DFT results

compound; space group; system; theory; remark; result; experiment
Ruddlesden-Popper PbBa2O4; I4/mmm; +5.4% shear deformation between [001] and [110]; DFT (PBE); doubtful; "shortest distance from Ba to its first shell of neighbours 2.547 Å; longest distance from Ba to its first shell of neighbours 2.547 Å"; -
Ga4PSb2As; Pm; -; PBEsol+D3(BJ); -; volume 24 Å³/atom; -
BaTe2; I4/mcm; -; DFT (PBEsol); -; calculated smallest direct gap 1.116 eV; -
Pb3Ti2SnO9; P4/mmm; at 6 GPa; HSEsol; -; calculated smallest direct gap 2.872 eV; -
WCo2Al; Fm-3m; -; MACE-MPA-0 (machine-learned potential); -; "elastic constant C11 242.5 GPa; elastic constant C12 251.0 GPa; elastic constant C44 108.5 GPa"; -
ZnMg2O3; P-3m1; -; PBEsol+D3(BJ); without LO-TO splitting; top optical phonon 628 cm-1; -
Ta2O5; Pmmn; +2.25% equibiaxial strain in (001), other strain components zero; HSE06 hybrid DFT; -; calculated smallest direct gap 4.167 eV; unstrained Ta2O5 (Amm2): band gap = 4.0 eV (powder, diffuse reflectance)
SnCd4SiO8; I-4; uniaxial [001] strain of +1.5%; DFT (PBE); -; "energy relative to the unstrained cell 0.510 meV/atom; uniaxial stress, positive in tension 0.738 GPa"; -
BiK2SbF12; Cmmm; ε = +3% along [100], all other strain components zero; PBE+D3(BJ); -; "energy relative to the unstrained cell 1.562 meV/atom; uniaxial stress, positive in tension 0.862 GPa"; -
GeSi3; Cm; -2% uniaxial strain along [001]; MACE-MPA-0 (machine-learned potential); -; volume 22 Å³/atom; -
TiGa2O5; C2/c; uniaxial [010] strain of -0.8%; GFN1-xTB (tight binding); -; "energy relative to the unstrained cell 0.412 meV/atom; uniaxial stress, positive in tension -1.648 GPa"; -
TiWO4; I-4m2; (001) in-plane biaxial strain of +3%; DFT (PBE); -; volume 12 Å³/atom; -